DFT results

scandium niobate [Pmn21] (-3% [001] uniaxial strain) was studied in PBEsol, where its lattice parameter along the a axis equals 3.384 Å, its lattice parameter b equals 7.690 Å, its lattice parameter c equals 5.147 Å, its crystal density equals 5.005 g/cm^3, its mean nearest-neighbour (NN) spacing equals 1.957 Å and its min. O–1NN distance equals 1.840 Å. Within SevenNet-0 (machine-learned potential), In5P2As2Sb [R3m] is found to have a min. optical phonon freq. at Γ (imag. as negative) of 24.33 cm-1. Within PBE, Mo4MnFeB4 [P4/m] is found to have a cell volume per atom of 10.5 Å³/atom. Within PBE+D3(BJ), WTiS3Se [P3m1] (remark: doubtful) is found to have a D(E) averaged from about 0.2 eV below to about 0.2 eV above EF of 0.277 states/eV per atom. Zn6S5Se [P3m1] was studied in PBEsol, where its lattice parameter along the a axis equals 3.819 Å, its lattice parameter c equals 18.75 Å, its crystal density equals 4.427 g/cm^3 and its mean nearest-neighbour (NN) spacing equals 2.328 Å. Within LDA, YSi2VO8 [I-4m2] is found to have a mh* (harmonic average over directions) of 2.319 m0. intermetallic Au4PbBi [F-43m] (-1.6% isotropic strain within the (001) plane) was studied in PBEsol, where its calculated band gap Eg equals 0.00 eV. Within PBE+U, hexagonal cesium manganese trifluoride is found to have a lattice parameter along the a axis of 6.327 Å and a lattice parameter c of 15.36 Å. In the lab, it shows a = 6.213 Å (hexagonal BaTiO3 type (CsMnF3 I), single crystal, X-ray diffraction). the barium magnesium antimonide BaMg2Sb2 [P-3m1] was studied in PBE0@PBE, where its calculated smallest valence-to-conduction band gap at the same k-point equals 2.651 eV. the yttrium indium aluminum nitride YInAlN3 [P3m1] was studied in AM05, where its cell volume per atom equals 11.7 Å³/atom. Within PET-MAD-S 1.6+D3(BJ) (machine-learned potential), PbSiP2 [R3m] (remark: without LO-TO splitting) is found to have a highest phonon wavenumber at q = 0 (without LO–TO splitting) of 517 cm-1. the indium gallium selenide InGaSe2 [P63mc] was studied in PET-OMat-S+D3(BJ) (machine-learned potential), where its C44 equals 8.83 GPa and its Poisson's ratio (Hill) equals 0.276. intermetallic IrCu [Pm-3m] was studied in RPBE, where its cell volume per atom equals 13.5 Å³/atom. Within rev-vdW-DF2, InPO3 [R3m] is found to have a cell volume per atom of 11.9 Å³/atom. Within PBE+U, Gd4Co3Ga16 [P4/mmm] is found to have a maximum spin magnetic moment on a single atom of 6.920 μ_B. Within LDA, LiSbSe2 [Cm] is found to have a crystal density of 5.340 g/cm^3, a mean nearest-neighbour (NN) spacing of 2.618 Å, a lattice parameter along the a axis of 5.617 Å, a lattice parameter b of 5.614 Å, a lattice parameter c of 5.653 Å and a cell angle beta (conventional cell) of 90.67 °. Within PBEsol, Ni20B6Sn3 [Fm-3m] (+3% strain along the [111] axis, no transverse cell relaxation) (remark: doubtful) is found to have an energy difference ΔE with respect to the unstrained lattice of 9.101 meV atom⁻¹ and a σ_uniaxial (tensile > 0) of 9.213 GPa. Al4PAs2Sb [Pmm2] was studied in r²SCAN, where its electron band mass equals 0.29 m0. κ-Fe3AlC was studied in LDA, where its D(E) averaged from about 0.2 eV below to about 0.2 eV above EF equals 1.008 states/eV per atom, its spin polarization P close to the Fermi level equals -50.59 % and its maximum spin magnetic moment on a single atom equals 1.229 μ_B. Within GW (G0W0 from PBE), Zn3SSeTe [P3m1] is found to have a calculated band gap Eg of 0.84 eV. Within r²SCAN, Mo4S7Se [P3m1] (-1% isotropic strain within the (0001) plane) is found to have a calculated band gap Eg of 0.76 eV. Hg2STe [P3m1] was studied in PET-MAD-S 1.6+D3(BJ) (machine-learned potential), where its min. optical phonon freq. at Γ (imag. as negative) equals 21.15 cm-1. Within PBE, dimolybdenum carbide [P-31m] is found to have a crystal density of 8.987 g/cm^3, a mean nearest-neighbour (NN) spacing of 2.110 Å, a lattice parameter along the a axis of 5.229 Å, a lattice parameter c of 4.774 Å and an avg. NN distance at the Mo site (3 neighbors) of 2.113 Å. In the lab, Mo2C (hexagonal close-packed, P63/mmc) shows a density of 9.18 g/cm³. the erbium iron carbide Er2Fe17C3 [R-3m] was studied in PBE, where its ΔHf equals -0.09 eV per atom. Zr2CoAuSn2 [R3m] was studied in PBEsol, where its C13 equals 86.68 GPa, its C33 equals 225.8 GPa, its C44 equals 71.49 GPa, its Poisson's ratio (Hill) equals 0.286, its polycrystalline P-wave velocity equals 4.884 km s⁻¹ and its shear sound speed (polycrystalline) equals 2.672 km s⁻¹. Ti2Nb2Co5Ni [P4/mmm] (+0.75% uniaxial strain along [110]) was studied in PBE, where its D(E) averaged from about 0.2 eV below to about 0.2 eV above EF equals 1.083 states/eV per atom, its spin polarization P close to the Fermi level equals 13.98 %, its maximum spin magnetic moment on a single atom equals 1.137 μ_B, its energy difference ΔE with respect to the unstrained lattice equals 0.458 meV atom⁻¹ and its σ_uniaxial (tensile > 0) equals 1.470 GPa. the gallium aluminum antimonide Ga2AlSb3 [Cm] (ordered Imm2 structure) was studied in PET-MAD-S 1.6+D3(BJ) (machine-learned potential), where its E − E(Cc ordering) equals -0.016 meV atom⁻¹. rock-salt lead(II) selenide (1 GPa) was studied in LDA, where its cell volume per atom equals 27.0 Å³/atom. Measurements on PbSe (Fm-3m) at ambient pressure find a volume of 28.45 Å³/atom (120 K, diffraction). Within rev-vdW-DF2, MnNiP2S6 [C2] (remark: doubtful: the gap is so narrow that the bands may be inverted) is found to have an electron band mass of 1.10 m0. fluorite-type silicon dioxide was studied in HSE06@PBE, where its calculated smallest valence-to-conduction band gap at the same k-point equals 3.623 eV. Experimentally, SiO2 (P42/mnm) has an optical gap of 8.75 eV (single crystal, 290 K, optical absorption threshold). Within PET-OMat-S (machine-learned potential), the sodium silver chromium fluoride NaAgCr2F8 [Immm] (remark: without LO-TO splitting) is found to have a highest phonon wavenumber at q = 0 (without LO–TO splitting) of 544 cm-1. Within SevenNet-l3i5 (machine-learned potential), magnesia is found to have an isotropic shear modulus μ (Hill approximation) of 99.48 GPa, an E_Hill of 239.4 GPa, a C11 of 240.3 GPa, a C12 of 81.47 GPa, a C44 of 115.6 GPa and a Poisson's ratio (Hill) of 0.203. As measured, it has a shear modulus of 132 GPa (ceramic, 298 K, extrapolated to zero porosity), a Young's modulus of 305 GPa (ceramic), a C11 of 296 GPa (periclase, single crystal), a C12 of 93 GPa (periclase, single crystal, 298 K), a C44 of 156.2 GPa (single crystal, ultrasonic) and a Poisson's ratio of 0.175 (cubic, 293 K, polycrystal average from single-crystal data).